First-principles data

Task: estimate the hybrid DFT (HSE06) result for Sc$_{3}$In$_{2}$Al$_{3}$N$_{8}$ (space group R3m).
Answer: calculated widest gap in the density of states around E$_{F}$ 1.944 eV and calculated highest occupied to lowest unoccupied eigenvalue gap 1.944 eV

Q: What does DFT (LDA) give for S substituting for I (next to 3 Mg) in Mg2VI6 (space group P-1) (1 in 24)?
A: The calculated widest gap in the density of states around E$_{F}$ is 0.907 eV and the calculated highest occupied to lowest unoccupied eigenvalue gap is 0.000 eV.

Q: What does DD-PBE0 give for Na substituting for K in KHClI (space group Pm) (1 in 8)?
A: The calculated widest gap in the density of states around E$_{F}$ is 6.770 eV and the calculated highest occupied to lowest unoccupied eigenvalue gap is 6.770 eV.

Q: What does TASK give for Au substituting for In (site 2 of 2) in epsilon-InSe (space group P-6m2) (1 in 16)?
A: The calculated widest gap in the density of states around E$_{F}$ is 0.869 eV and the calculated highest occupied to lowest unoccupied eigenvalue gap is 0.306 eV.
Measurements on undoped InSe (P-6m2) find a band gap of 1.31 eV (4 K, near-band-edge photoluminescence peak).

Q: What does DFT (PBEsol) give for Ga$_{8}$P$_{3}$As$_{5}$ (space group Cm)?
A: The calculated widest gap in the density of states around E$_{F}$ is 0.875 eV and the calculated highest occupied to lowest unoccupied eigenvalue gap is 0.875 eV.

Task: estimate the DFT (PBEsol) result for Al$_{Si}$ (site 1 of 2) in silicon disulfide (SiS$_{2}$) (space group C2) (1 out of 16) (remark: doubtful: it relaxed to a cell whose proportions differ from the given one's by over 8%).
Answer: calculated widest gap in the density of states around E$_{F}$ 2.292 eV and calculated highest occupied to lowest unoccupied eigenvalue gap 0.000 eV

Task: estimate the WC result for Cl$_{Ag}$ in silver tetracyanoborate (AgBC$_{4}$N$_{4}$) (space group P$\bar{4}$3m) (1 out of 4).
Answer: calculated widest gap in the density of states around E$_{F}$ 2.933 eV and calculated highest occupied to lowest unoccupied eigenvalue gap 2.933 eV

Q: What does hybrid DFT (HSE06) give for V$_{Li}^{0}$ (site 2 of 2) in Li$_{2}$AgMnCl$_{6}$ (space group P1) (periodic cell with 30 atoms)?
A: The calculated widest gap in the density of states around E$_{F}$ is 1.430 eV, the calculated highest occupied to lowest unoccupied eigenvalue gap is 0.471 eV, the total spin moment m$_{s}$ of the cell is 11 μ_B and the largest on-site spin moment is 3.892 μ_B.

Q: What does hybrid DFT (HSE06) give for Ta$_{U}$ in eta-uranium trioxide (1 out of 8) (remark: doubtful)?
A: The calculated widest gap in the density of states around E$_{F}$ is 2.183 eV.
In the lab, undoped UO3 (Pm-3m) shows a band gap of 2.17 eV (experimental value quoted from Idriss).

Q: What does M06-HF give for WMo$_{3}$S$_{8}$ (space group P$\bar{6}$m2)?
A: The calculated widest gap in the density of states around E$_{F}$ is 6.142 eV and the calculated highest occupied to lowest unoccupied eigenvalue gap is 6.142 eV.

Task: estimate the TASK result for Fe$_{Ga}$ in InGaO$_{3}$ II (1 out of 6).
Answer: calculated widest gap in the density of states around E$_{F}$ 2.517 eV and calculated highest occupied to lowest unoccupied eigenvalue gap 2.517 eV
As measured, undoped InGaO3 (β-Ga2O3 type, C2/m) has a band gap of 3.3 eV (approximate).

Task: estimate the hybrid DFT (HSE06) result for substitutional vanadium on the Ge site in scheelite hafnium germanate (1 out of 4) (remark: doubtful).
Answer: calculated widest gap in the density of states around E$_{F}$ 2.939 eV

Q: What does DFT (PBEsol) give for Sb$_{S}$ (site 4 of 4) in CsCrP$_{2}$S$_{7}$ (space group C2) (1 out of 28)?
A: The calculated widest gap in the density of states around E$_{F}$ is 0.755 eV and the calculated highest occupied to lowest unoccupied eigenvalue gap is 0.755 eV.

Q: What does hybrid DFT (HSE06) give for Na substituting for Ag (site 1 of 3) in Ag2SnSe3 (space group Fdd2) (1 in 8) (remark: doubtful)?
A: The calculated widest gap in the density of states around E$_{F}$ is 0.511 eV.
Measurements on undoped Ag2SnSe3 (phase not stated) find a band gap of 0.84 eV (77 K, photoelectric gap, photoconductivity).

Task: estimate the HISS result for ScAg2CoF7 (space group Imma) (remark: not the ground state; doubtful).
Answer: calculated widest gap in the density of states around E$_{F}$ 4.179 eV and calculated highest occupied to lowest unoccupied eigenvalue gap 4.179 eV

Q: What does hybrid DFT (HSE06) give for Ar$_{i}^{0}$ in K$_{3}$BP$_{2}$ (space group C2/c) (periodic cell with 24 atoms)?
A: The calculated widest gap in the density of states around E$_{F}$ is 2.299 eV and the calculated highest occupied to lowest unoccupied eigenvalue gap is 2.299 eV.

Q: What does DFT (r2SCAN) give for I$_{Se}$ in AgAl$_{3}$As$_{2}$Se$_{2}$ (space group P$\bar{4}$m2) (1 out of 8)?
A: The calculated widest gap in the density of states around E$_{F}$ is 1.598 eV and the calculated highest occupied to lowest unoccupied eigenvalue gap is 0.000 eV.

Task: estimate the hybrid DFT (HSE06) result for HfSi$_{2}$C$_{3}$ (space group P3m1).
Answer: calculated widest gap in the density of states around E$_{F}$ 1.758 eV and calculated highest occupied to lowest unoccupied eigenvalue gap 1.758 eV

Q: What does DD-RSH-CAM give for Be$_{4}$CdZn$_{3}$Te$_{8}$ (space group P3m1)?
A: The calculated widest gap in the density of states around E$_{F}$ is 2.414 eV and the calculated highest occupied to lowest unoccupied eigenvalue gap is 2.414 eV.

Q: What does hybrid DFT (HSE06) give for V$_{S}^{0}$ in MgZn$_{2}$SSe$_{2}$ (space group I$\bar{4}$m2) (periodic cell with 54 atoms)?
A: The calculated widest gap in the density of states around E$_{F}$ is 2.336 eV and the calculated highest occupied to lowest unoccupied eigenvalue gap is 2.336 eV.

Task: estimate the hybrid DFT (HSE06) result for Al$_{Ge}$ (next to 2 Ge and 2 Si) in Sn$_{2}$Ge$_{3}$Si$_{7}$ (space group Cm) (1 out of 9).
Answer: calculated widest gap in the density of states around E$_{F}$ 0.678 eV and calculated highest occupied to lowest unoccupied eigenvalue gap 0.000 eV

Task: estimate the hybrid DFT (HSE06) result for V$_{Al}^{0}$ (site 1 of 3) in Ga$_{4}$Al$_{3}$P$_{4}$As$_{3}$ (space group R3m) (periodic cell with 42 atoms).
Answer: calculated widest gap in the density of states around E$_{F}$ 1.447 eV and calculated highest occupied to lowest unoccupied eigenvalue gap 0.000 eV

Task: estimate the r²SCAN+SOC result for a neutral Zr vacancy (next to 4 S and 2 Se) in a sheet of Zr3S2Se3Te (27-atom cell).
Answer: calculated widest gap in the density of states around E$_{F}$ 1.079 eV and calculated highest occupied to lowest unoccupied eigenvalue gap 1.079 eV

Q: What does hybrid DFT (HSE06) give for a neutral Sr vacancy in Sr2Ag2ZrS5 (space group C2/m) (30-atom cell)?
A: The calculated widest gap in the density of states around E$_{F}$ is 1.175 eV and the calculated highest occupied to lowest unoccupied eigenvalue gap is 0.211 eV.